Crystal & Space group & System & Theory & Remark & Result & lab value \\
\hline
InScO$_2$ & P6$_3$/mmc & - & MACE-MPA-0 (machine-learned potential) & - & volume 14.8 Å³ per atom & - \\
gamma-Si3N4 & Fd-3m & +1.5% biaxial strain in the (001) plane & MACE-MPA-0 (machine-learned potential) & - & energy relative to the unstrained cell 7.621 meV/atom; mean in-plane stress, positive in tension 9.355 GPa & - \\
Mn$_3$Ni$_3$AsP$_2$ & P$\bar{6}$ & - & WC & - & magnetic moment 0.78 μB per atom & - \\
PdIrGeSi & Pmn21 & - & PBE & - & density 10.72 g/cm³; mean distance to the nearest neighbour 2.442 Å; lattice constant a 3.590 Å; lattice constant b 5.585 Å; lattice constant c 6.173 Å; mean distance from the Ir site to its 9 nearest neighbours 2.662 Å & - \\
Au$_4$In$_7$Sb & R3m & - & WC & - & density of states within about 0.4 eV of the Fermi level 0.365 states/eV per atom & - \\
In$_2$PAs & R3m & - & SevenNet-0+D3(BJ) (machine-learned potential) & - & lowest optical phonon at the zone centre (negative if imaginary) 54.25 cm⁻¹ & - \\
K3VBi2O9 & P4/mmm & - & PET-OMat-S (machine-learned potential) & - & lowest optical phonon at the zone centre (negative if imaginary) -500.8 cm⁻¹ & - \\
SrAgSeH & P4/nmm & - & HSE06@PBE & - & calculated smallest direct gap 2.087 eV & - \\
Ni2GeSi & P21/m & -1.2% biaxial strain in the (001) plane & PBEsol & - & density of states within about 0.2 eV of the Fermi level 0.281 states/eV per atom; energy relative to the unstrained cell 3.380 meV/atom; mean in-plane stress, positive in tension -3.535 GPa & - \\
Sr$_2$ZrRuO$_6$ & I4/m & - & PBEsol & - & density of states within about 0.2 eV of the Fermi level 0.271 states/eV per atom; spin polarisation near the Fermi level -92.96 %; largest spin moment on one atom 1.345 μB & - \\
ErLa2Mn8C6 & Fmmm & - & PBE & - & volume 11.6 Å³ per atom & - \\
IrCu & P4/mmm & - & PBEsol & - & lowest optical phonon at the zone centre (negative if imaginary) 171.5 cm⁻¹ & - \\
Sn$_4$S$_5$Te$_2$Se & - & two-dimensional crystal, in-plane strain: -0.5%, biaxial & LDA & doubtful & work function 5.10 eV & - \\
In$_6$Se$_5$S & - & two-dimensional crystal, uniaxial strain of -1% parallel to the shortest primitive vector & PBEsol & - & electron effective mass 0.19 electron masses & - \\
Mg2AsCl & R3m & -1.5% biaxial strain in the (0001) plane & PBEsol & - & strain normal to the (0001) plane 2.131 % & - \\
Ag3NbO4 & C2/c & - & PBE & - & density 6.136 g/cm³; mean distance to the nearest neighbour 1.983 Å; lattice constant a 10.63 Å; lattice constant b 5.105 Å; lattice constant c 10.78 Å; β of the conventional cell 117.3 ° & - \\
SnSi$_7$ & Amm2 & under biaxial strain of +1% in the (001) plane & PBEsol0 & - & calculated band gap 1.45 eV & - \\
Li$_3$In$_2$Bi$_2$ & C2/m & - & PBEsol & - & density of states within about 0.2 eV of the Fermi level 0.301 states/eV per atom & - \\
Li$_2$BiVO$_6$ & P4/m & - & MACE-MPA-0 (machine-learned potential) & - & volume 11.7 Å³ per atom & - \\
GaAlP$_2$ & P$\bar{4}$m2 & biaxially strained by -2.4% in the (100) plane, cell otherwise fixed & PBEsol & - & lowest optical phonon at the zone centre (negative if imaginary) 105.3 cm⁻¹ & - \\
CdHgTe$_2$ & P3m1 & - & PBEsol & doubtful & shear modulus (Hill average) 12.75 GPa; Young's modulus (Hill average) 34.71 GPa; elastic constant C11 60.13 GPa; elastic constant C12 36.55 GPa; elastic constant C13 27.70 GPa; elastic constant C33 71.69 GPa & - \\
In$_4$Se$_3$S & P3m1 & under biaxial strain of -1% in the (0001) plane & SevenNet-0+D3(BJ) (machine-learned potential) & - & volume 28.5 Å³ per atom & - \\
Hf$_2$Zr$_2$S$_3$Se$_5$ & - & two-dimensional crystal & HSE06 & - & calculated smallest direct gap 1.286 eV & - \\
Ga$_4$N$_3$Cl$_3$ & - & two-dimensional crystal, uniaxial strain of +1% parallel to the shortest primitive vector & LDA & - & calculated smallest direct gap 2.434 eV & - \\
Cs2SnBr3I3 & Fmm2 & -2.4% biaxial strain in the (100) plane & HSE06@PBE & - & calculated band gap 1.34 eV & unstrained Cs2SnBr3I3 (cubic, Fm-3m): band gap 1.43 eV \\
wurtzite aluminium antimonide & P6$_3$mc & under biaxial strain of +0.75% in the (0001) plane & MACE-MPA-0+D3(BJ) (machine-learned potential) & - & volume 29.2 Å³ per atom & unstrained AlSb (F-43m): volume 28.86 Å³/atom (diffraction) \\
Cs2TlBiBr6 & Fm-3m & -0.75% biaxial strain in the (001) plane & HSE06@PBE & - & calculated smallest direct gap 2.146 eV & - \\
CoNiGeSi & P2$_1$ & under biaxial strain of -2% in the (001) plane & PBEsol & - & longest distance from Co to its first shell of neighbours 2.909 Å; strain normal to the (001) plane 2.431 % & - \\
SiGe & Pmma & - & PBEsol & - & calculated band gap 0.30 eV & Si0.5Ge0.5 (alloy, amorphous): optical gap 1.45 eV (film, hydrogenated a-Si,Ge:H, about 50 at.% Ge, glow discharge, Tauc plot) \\
Cs$_2$CdSe$_2$O$_6$ & R$\bar{3}$m & - & PBEsol & - & static dielectric constant 8.5 & - \\
GeSb$_2$S$_4$ & R3m & - & HSE06 & doubtful: the step to a band edge, which was taken from another method's bands, may not hold here & calculated band gap 0.21 eV & - \\
GaAlAsSb & R3m & -2% biaxial strain in the (0001) plane & PBE & - & energy relative to the unstrained cell 8.278 meV/atom; mean in-plane stress, positive in tension -2.474 GPa & - \\